First-principles data

Compound & Space group & System & Method & Result & measured \\
\hline
calcium arsenide CaAs & P-62m, no. 189 & - & HSEsol & calculated band-gap energy 0.4 eV & - \\
K$_3$Mg$_2$PCl$_4$ & R-3m, no. 166 & - & r²SCAN+rVV10 & magnetization M 0.0 Bohr magnetons per atom & - \\
gadolinium vanadate (GdVO$_4$) & I4$_1$/amd, no. 141 & - & GGA-PBE & formation energy from the elements -3.0 eV/atom & - \\
double perovskite cesium silver indium bromide & Fm-3m, no. 225 & - & HSE06 & calculated band-gap energy 1.2 eV & optical gap 2.36 eV (powder, diffuse reflectance) \\
rubidium iron fluoride RbFe$_2$F$_6$ & Imm2, no. 44 & - & r²SCAN+U & formation energy from the elements -2.7 eV/atom & - \\
Li$_2$Mn$_2$(SO$_4$)$_3$ & I-4, no. 82 & element: Li & the removal of an element (r²SCAN+U, with a rival that only a learned potential relaxed), in part estimated by learned potentials & energy of the fully Li-extracted structure relative to competing phases 54 meV/atom; hull distance of the fully Li-depleted structure 54 meV/atom & - \\
Ba2HfSnO6 & Fm-3m & - & HSEsol & magnetization M 0.0 Bohr magnetons per atom & - \\
mercuric iodide (HgI$_2$) & Cmc2$_1$, no. 36 & - & r²SCAN+D4 & crystal lattice energy 77.9 kJ mol⁻¹ & - \\
chalcopyrite AgFeSe$_2$ & - & transition: Néel & r²SCAN fit to orders, Monte Carlo & T_N (fit to magnetic configurations) 806 K & - \\
strontium dysprosium oxide Sr$_3$Dy$_2$O$_6$ & R-3c, no. 167 & - & HSE06 & ρ 6.46 g/cc; energy relative to competing phases 116 meV/atom & - \\
K2MnIrO6 & Fm-3m & - & r²SCAN & magnetization M 0.1 Bohr magnetons per atom & - \\
thorium scandium antimonide Th$_3$ScSb$_5$ & P6$_3$/mcm, no. 193 & - & r²SCAN+rVV10 & cell volume per atom 27 Å3/atom & - \\
TlAuHfSe3 & Cmcm & - & r²SCAN & ρ 8.65 g/cc; energy relative to competing phases 91 meV/atom; E$_{coh}$ 4.10 eV/atom & - \\
dimanganese phosphide (Mn$_2$P) & F-43m, no. 216 & - & r²SCAN & largest atom-resolved magnetic moment 3.43 μB; magnetic polarization J 0.27 T; Fermi-level spin polarization magnitude 100 % & Mn2P (hexagonal, P-62m): ordered moment 1.68 μB (for Mn, 4.2 K, Mn II site) \\
CsCuCl3 & P63 & - & r²SCAN+rVV10 & cell volume per atom 40 Å3/atom & CsCuCl3 (P6122): volume 26.94 Å³/atom (diffraction) \\
scandium palladium silicide Sc$_2$PdSi$_2$ & P4/mbm, no. 127 & - & r²SCAN & cell volume per atom 17 Å3/atom & - \\
1T-germanium disulfide & P-3m1, no. 164 & without spin polarization & HSE06+D3 & calculated direct band gap 2.11 eV; ρ 4.04 g/cc & GeS2 (orthorhombic, Fdd2): density 3.01 g/cm³ \\
zirconium rhenium silicide ZrReSi & P-62m, no. 189 & - & r²SCAN & bulk modulus 221 GPa & - \\
titanium vanadium cobalt boride TiVCoB$_2$ & Cmmm, no. 65 & - & r²SCAN & largest atom-resolved magnetic moment 1.58 μB; magnetic polarization J 0.44 T; Fermi-level spin polarization magnitude 53 %; min(E$_{non}$-FM) − E$_{FM}$ 44 meV per magnetic atom & - \\
α-bismuth telluride & - & - & rev-vdW-DF2 & formation energy from the elements -0.2 eV/atom & formation enthalpy -78.7 kJ/mol (hexagonal, 298 K) \\
lithium zinc aluminum telluride LiZn$_2$AlTe$_4$ & I-42m, no. 121 & - & LDA & formation energy from the elements -0.5 eV/atom & - \\
intermetallic ScHfOs$_2$Ir$_6$ & Amm2, no. 38 & without spin polarization & r²SCAN & ρ 19.42 g/cc; E$_{coh}$ 7.32 eV/atom; DOS at E$_F$ 0.943 per eV per atom & - \\
tungsten(VI) oxide (WO$_3$) & P2$_1$/m, no. 11 & - & r²SCAN+D4 & calculated difference between the minimum direct gap and the fundamental band gap of the freestanding monolayer 0.97 eV; monolayer ionization potential 9.01 eV; work function difference ΔΦ between the two faces of a free-standing layer 0.00 eV; calculated band gap shift of the free-standing single layer relative to the bulk -0.10 eV; net sheet magnetisation of a free-standing layer 0 μB per nm² & - \\
magnesium ruthenium germanide MgRuGe & Pnma, no. 62 & without spin polarization & r²SCAN & ρ 6.74 g/cc; E$_{coh}$ 4.30 eV/atom; DOS at E$_F$ 0.405 per eV per atom & - \\